Computed values

| compound | symmetry | system | observed | method | result |
|---|---|---|---|---|---|
| tetragonal Ac2BiPo | P4/mmm, #123 | - | - | linear response in PBEsol | electron-phonon mass enhancement parameter λ 0.28 |
| tetragonal ZnIn4Sb5 | I-4, #82 | - | - | r2SCAN+rVV10 | net magnetization 0.00 Bohr magnetons per atom |
| Y2ZnN2S | R3m | - | - | r²SCAN | theoretical density 5.22 g/cm^3; energy above the convex hull of competing phases 173 meV per atom; cohesive energy per atom 5.17 eV per atom |
| stannite Cu2MnSnS4 | I-42m | - | saturation moment per atom 0.5875 μB (in a saturating field, 1.4 K, vibrating-sample magnetometry) | r2SCAN+rVV10 | net magnetization 0.00 Bohr magnetons per atom |
| YBrF | P4/nmm | - | - | r2SCAN+rVV10 | transparency bandwidth above the lowest plasmon energy 0.00 eV; hyperbolic bandwidth 0.04 eV; CIELAB chroma 41; lightness L* 66; a* (+ red, − green) 6; yellowness (b*) 40 |
| orthorhombic CsHoCdTe3 | Cmcm, #63 | element: Cs | - | PBEsol, harmonic | one-dimensional root mean square displacement of cesium atoms at 298 K (PBEsol) 0.177 Å |
| HfZrO4 | I41/a | - | - | r2SCAN, of the electrons alone, at long wavelengths | index of refraction 2.214; Δn 0.120 |
| rhombohedral InNb2S4 | R-3m, #166 | - | - | r2SCAN+rVV10 | theoretical density 5.11 g/cm^3; cohesive energy per atom 5.20 eV per atom; density of states at the Fermi energy 0.481 per eV per atom |
| rhombohedral Th2SnPo | R3m, #160 | - | - | r²SCAN | ΔHf -0.77 eV per atom |
| monoclinic Sb2SiO5 | C2/c, #15 | - | - | PBEsol, of the electrons alone, at long wavelengths | index of refraction 1.952; Δn 0.292 |
| orthorhombic PtSi2As2 | Pmmn, #59 | - | - | r²SCAN | calculated band gap 0.85 eV |
| orthorhombic Ba3Pd2Bi2S | Cmcm, #63 | - | - | r²SCAN | average volume per atom 31.8 Å³ per atom |
| Y3AsS2 | I4/mmm | - | - | r²SCAN | fraction of incident solar radiation absorbed by a flat surface 42 %; visible light transmission (VLT) at 200 nm film thickness 2 % |
| orthorhombic Ca3GeSe4 | Pmn2_1, #31 | - | - | HSE | calculated band gap 1.47 eV |
| CdI2-type GeI2 | P-3m1 | - | band gap 2.59 eV (optical measurement) | HSE | calculated band gap 2.58 eV |
| cubic Y3ScZn4 | Im-3m, #229 | - | - | anisotropic Eliashberg theory in PBEsol | Tc obtained by solving the anisotropic Eliashberg equations 4.0 K |
| tetragonal ThNb2Si2C | P4/mmm, #123 | - | - | r2SCAN+rVV10 | average volume per atom 17.2 Å³ per atom |
| cotunnite-type lead bromide | Pnma, #62 | temperature: 600, bands: hse06, doping: 20 | - | Boltzmann transport with scattering in proportion to the density of states (r2SCAN's bands fitted to HSE06's, with spin-orbit coupling) | Seebeck coefficient at 600 K and an electron concentration of 10²⁰ cm⁻³ with a scattering rate proportional to the density of states -367 μV/K; S (p = 10²⁰ cm⁻³, T = 600 K, τ⁻¹ ∝ DOS) 410 μV/K |
| hexagonal MgCuZn | P6_3/mmc, #194 | - | - | r2SCAN+rVV10 | ΔHf -0.08 eV per atom |
| orthorhombic TiSnO4 | Pnc2, #30 | - | - | r²SCAN | calculated lowest direct bandgap 3.54 eV |
| antiperovskite Fe3SnN | - | - | - | r²SCAN | largest local moment 2.14 μ_B; Js 1.27 T; magnitude of the spin polarisation P at the Fermi energy 36 %; energetic preference for ferromagnetism over the lowest-lying alternative ordering 11 meV per magnetic atom |
| orthorhombic Li2Pt2B | Pbam, #55 | - | - | r²SCAN | average volume per atom 13.5 Å³ per atom |
| trigonal RbK2LuV2O8 | P-3m1, #164 | - | - | r²SCAN | theoretical density 4.15 g/cm^3; energy above the convex hull of competing phases -11 meV per atom; cohesive energy per atom 5.58 eV per atom |
| La4Bi2O6(SO4)Se2 | Pc | - | - | r2SCAN with spin-orbit coupling | r2SCAN Rashba coefficient αR at the CBM 2.35 eV Å; single-axis share of the spin texture at the conduction band minimum in r²SCAN 100 %; overall weight of one spin axis in the CB-edge spin texture with the r2SCAN meta-GGA 100 %; valley splitting energy at the top of the valence band with the r2SCAN meta-GGA 0.000 meV |